Calculated properties

WMo2 in Fmmm, #69, +2% uniaxial strain along [010], other dimensions held; PBE; average distance from each atom to its closest neighbor 2.743 Å; shortest W–neighbor distance in the first coordination shell 2.747 Å; first-shell W bond distance (max.) 2.784 Å
ordered Na0.5Li0.5Sn2As2 in P2/m, #10, +1.6% biaxial strain in the (001) plane; r2SCAN; a-axis lattice constant 7.081 Å; lattice parameter b 4.062 Å; unit-cell edge length c 9.120 Å; density ρ 5.246 g cm⁻³; average distance from each atom to its closest neighbor 2.759 Å; shortest As–neighbor distance in the first coordination shell 2.698 Å
vanadium ditelluride, two-dimensional structure; RPBE; IP 5.06 eV
SnSi2Ge3 in I-4m2, +0.75% biaxial strain in the (001) plane; PBEsol; volume per atom 23.6 Å3/atom
sodium nitrite in Imm2, #44; BLYP+D3(BJ); volume per atom 12.9 Å3/atom [expt.: volume = 13.00 Å³/atom (30 K, diffraction)]
GeTe in Pnma; rVV10; density ρ 5.707 g cm⁻³; average distance from each atom to its closest neighbor 2.894 Å; a-axis lattice constant 12.32 Å; lattice parameter b 4.282 Å; unit-cell edge length c 4.418 Å; mean bond length between the Te site and its 3 nearest neighbours 2.901 Å [expt.: GeTe (R3m): density = 6.14 g/cm³]
cadmium tetraphosphide in P2_1/c, #14; r2SCAN; a-axis lattice constant 5.288 Å; lattice parameter b 5.176 Å; unit-cell edge length c 7.661 Å; density ρ 3.793 g cm⁻³; average distance from each atom to its closest neighbor 2.276 Å; lattice angle β of the conventional cell 99.39 deg [expt.: a = 5.27, b = 5.19, c = 7.66 Å (X-ray diffraction, on the paper's own axes), density = 3.9 g/cm³ (monoclinic)]
ordered BiSbS0.5Te2.5, two-dimensional structure; HSE06@PBE; theoretical smallest valence-to-conduction band gap at the same k-point 1.403 eV
ZnSiBi2 in P4/mmm; PBEsol; ΔH_f 0.36 eV atom⁻¹
h-boron nitride, -2% uniaxial strain along [11-20]; GFN1-xTB (tight binding); ΔE vs. the undeformed cell 9.188 meV atom⁻¹; uniaxial stress (tension positive) -16.17 GPa
Pb3ZrTi2O9 in Pm; r2SCAN (remark: doubtful); CBM effective mass 1.09 m0
Sc4In3N7 in R3m; WC; ΔH_f -1.32 eV atom⁻¹
Pt2AgZn in Pmmm, +2% biaxial strain in the (100) plane; PBEsol (remark: doubtful); ΔE vs. the undeformed cell 10.39 meV atom⁻¹
ordered HfS1.5Se0.5 in Imm2, #44; rev-vdW-DF2; ΔH_f -1.42 eV atom⁻¹
cobalt aluminide in P-3m1, #164; r2SCAN; net magnetic moment μ 0.86 μ_B/atom
Sr2FeVO6 in P4/mmm, #123; SevenNet-0 (machine-learned potential); volume per atom 12.1 Å3/atom
alpha-germanium(IV) nitride, +2% uniaxial strain along [0001]; PBE; theoretical band gap E_g 1.97 eV
InGaAlP3 in P3m1; PBE; bulk elastic modulus 71 GPa
half-Heusler HfNiSi, +1.5% biaxial strain in the (001) plane; r2SCAN; theoretical smallest valence-to-conduction band gap at the same k-point 1.372 eV
ordered Mg0.25Zn0.75O in Amm2, #38, -0.8% uniaxial strain along [010]; PET-OMat-S (machine-learned potential); volume per atom 12.3 Å3/atom
Ag5CuSn2 in Pm, #6, +3% biaxial strain in the (001) plane; PBE (remark: doubtful); average in-plane stress (tensile positive) 3.374 GPa
NaIO2F2 in Cmcm, #63; PBEsol; a-axis lattice constant 7.080 Å; lattice parameter b 7.354 Å; unit-cell edge length c 7.168 Å; density ρ 3.913 g cm⁻³; average distance from each atom to its closest neighbor 1.973 Å; shortest Na–neighbor distance in the first coordination shell 2.342 Å [expt.: a = 6.929 Å (on the paper's own axes)]
ordered Hf0.75Zr0.25N in C2/m, #12, -1.5% uniaxial strain along [010]; PBEsol; theoretical band gap E_g 0.00 eV
MoGa in P213; r2SCAN; electronic density of states near the Fermi level (within about 0.2 eV) 0.667 states/eV per atom
tungsten disulphide in Pa-3, #205; PBE; electronic density of states near the Fermi level (within about 0.4 eV) 1.034 states/eV per atom
hafnium orthosilicate in P-6m2, #187, -3% biaxial strain in the (0001) plane; r²SCAN+rVV10; volume per atom 22.2 Å3/atom [expt.: unstrained HfSiO4 (I41/amd): volume = 10.73 Å³/atom (diffraction)]
ordered Cd0.5Hg0.5Se0.5Te0.5 in R3m, #160, -0.5% uniaxial strain along [0001]; LDA; ΔE vs. the undeformed cell 0.140 meV atom⁻¹; uniaxial stress (tension positive) -0.290 GPa
ScYAl2O6 in P-3m1, #164, at 5 GPa; LDA; harmonic mean of the directional hole effective masses 1.093 m0
Fe5W3 in Im-3m, #229; BLYP; net magnetic moment μ 1.11 μ_B/atom
Cd3S2Se in I-4m2, #119; PBE+D4+U; volume per atom 26.3 Å3/atom
ZnSnO2 in I4mm, #107; LDA; ΔH_f -1.45 eV atom⁻¹
Ti4Mo4C5 in Cm, #8; PET-OMAD-S (machine-learned potential); bulk elastic modulus 216 GPa